When Mn2GeAl (P4/mmm, tetragonal) is calculated with HLE17, the density of states within about 0.2 eV of the Fermi level is 0.700 states/eV per atom, the mean Fermi velocity is 3.275 10⁵ m/s, the spin polarisation near the Fermi level is -55.34 % and the largest spin moment on one atom is 3.070 μB.
When HfRh6Au2 (Immm, orthorhombic) is calculated with r2SCAN meta-GGA, the formation energy is -0.26 eV/atom.
When TiNb3S4Se4 (P3m1, trigonal) (6 GPa) is calculated with DFT-LDA, the net magnetic moment is 0.00 μB/atom.
We ran DFT (PBEsol) on In2Al2NAs3 (Pmm2, orthorhombic) (constrained to the In2Al2NP3 lattice) and found that its density of states within about 0.2 eV of the Fermi level is 0.033 states/eV per atom.
When HfTiCSi (Pm) (+2% biaxial strain in the (100) plane) is calculated with r2SCAN meta-GGA, the lattice constant a is 4.782 Å, the lattice constant b is 3.308 Å, the lattice constant c is 7.426 Å, the density is 7.620 g/cm³, the mean distance to the nearest neighbour is 2.245 Å and the shortest distance from Ti to its first shell of neighbours is 2.165 Å.
We ran AK13 on BaTiO3 (I4/m, tetragonal) and found that its computed smallest direct gap is 3.231 eV. Measurements on BaTiO3 (tetragonal, P4mm) find a smallest direct gap of 3.13 eV (single crystal, 298 K, from k^2 extrapolation, optical absorption edge).
When ordered Ta0.75Nb0.25FeCoGa (P-43m, cubic) (4 GPa) is calculated with DFT (PBEsol), the net magnetic moment is 0.25 μB/atom.
We ran MACE-MPA-0 (machine-learned potential) on alpha-PbO2 (uniaxial [100] strain of -0.8%) and found that its volume is 14.4 Å³/atom. Experimentally, unstrained PbO2 (Pbcn) has a volume of 13.49 Å³/atom (diffraction).
We ran r2SCAN meta-GGA on HfMo3Cr2N6 (P3m1, trigonal) and found that its volume is 9.7 Å³/atom.
We ran DFT (PBEsol) on PdAgSn (P4/nmm, tetragonal) and found that its formation energy is -0.26 eV/atom.
We ran WC on Ti2Ag (I4/mmm, tetragonal) and found that its computed band gap is 0.00 eV.
When Cs2SCl2Br4 (I4/mmm) is calculated with DFT (PBEsol) (remark: doubtful), the hole mass (harmonic mean over directions) is 0.951 m_e.
We ran rSCAN on Mg2Sc2MnS6 (C2/m) and found that its largest spin moment on one atom is 4.406 μB.
When CoPt3 (P4/nmm, tetragonal) is calculated with DFT (PBEsol), the formation energy is -0.01 eV/atom.
When TiGe2O6 (P-31m, trigonal) (constrained to the ZrGe2O6 lattice) is calculated with r2SCAN meta-GGA, the mean electron effective mass is 1.56 m_e.
We ran r2SCAN meta-GGA on Ag7Cu (R-3m, rhombohedral) (-2% equibiaxial strain in (0001)) (remark: doubtful) and found that its energy relative to the unstrained cell is 8.295 meV/atom.
We ran HSE06 hybrid DFT on CoC4N2H4Br2 (Cmmm) and found that its computed band gap is 2.42 eV.
When Zr3PdNi3Bi4 (Pm, monoclinic) is calculated with SOGGA, the volume is 20.0 Å³/atom.
When a sheet of SnMoS4 (+0.8% biaxial strain in its plane) is calculated with r2SCAN meta-GGA, the energy relative to the unstrained cell is 1.056 meV/atom and the mean in-plane stress, positive in tension is 0.696 N/m.
When MgPbMo2O8 (I-4, tetragonal) is calculated with DFT (PBEsol), the computed smallest direct gap is 2.395 eV.
When Mn4NiGa5 (P4/mmm) (on the lattice of Mn4NiAl5) is calculated with PBEsol+DMFT, the largest lasting moment of a d shell in the paramagnet is 2.757 μB and the largest instantaneous moment of a d shell is 3.115 μB.
We ran rev-vdW-DF2 on CuTiS3 (P21/m, monoclinic) and found that its density of states within about 0.2 eV of the Fermi level is 0.360 states/eV per atom.
We ran MACE-MPA-0 (machine-learned potential) on CaLaPd2Pb2 (P-3m1, trigonal) and found that its lowest optical phonon at the zone centre (negative if imaginary) is -33.00 cm⁻¹.
We ran DFT (PBEsol) on IrWO4 (I41md, tetragonal) (uniaxial [100] strain of +1.6%, laterally clamped) and found that its density of states within about 0.4 eV of the Fermi level is 0.496 states/eV per atom, its energy relative to the unstrained cell is 3.707 meV/atom and its uniaxial stress, positive in tension is 7.059 GPa.
When PrMo2Si2C (P4/mmm) is calculated with PBEsol+DMFT, the largest lasting moment of a d shell in the paramagnet is 0.134 μB, the largest instantaneous moment of a d shell is 1.723 μB and the mass enhancement of the quasiparticles is 1.103.
We ran HSE06 hybrid DFT on CsScS2 (P63/mmc, hexagonal) (constrained to the CsTmS2 lattice) and found that its computed band gap is 2.83 eV.
When MgCrFe2B4 (Pmmm) is calculated with r2SCAN meta-GGA, the computed band gap is 0.00 eV.
We ran HSE06 hybrid DFT on Zr3TiC2Sn2 (P3m1) (+2.4% uniaxial strain along [11-20]) and found that its density of states within about 0.2 eV of the Fermi level is 0.321 states/eV per atom, its energy relative to the unstrained cell is 7.059 meV/atom and its uniaxial stress, positive in tension is 5.509 GPa.
We ran EAM (force field) on Fe2Co2Cu5Au3 (Cm, monoclinic) (-1.5% equibiaxial strain in (001)) and found that its volume is 12.9 Å³/atom.
We ran r2SCAN+rVV10 on C5N4 (R3c, rhombohedral) and found that its onset of strong absorption (10 per μm) is 6.351 eV, its reflectance at 589 nm is 7.940 %, its refractive index at 589 nm is 1.785, its extinction coefficient at 589 nm is 0.000, its refractive index at 193 nm is 2.757 and its extinction coefficient at 193 nm is 0.204.
We ran DFT (PBEsol) on In2AlBSb4 (Amm2, orthorhombic) and found that its volume is 28.6 Å³/atom.
When Pb3SeTe2 (P-3m1) is calculated with r2SCAN meta-GGA, the computed band gap is 0.83 eV.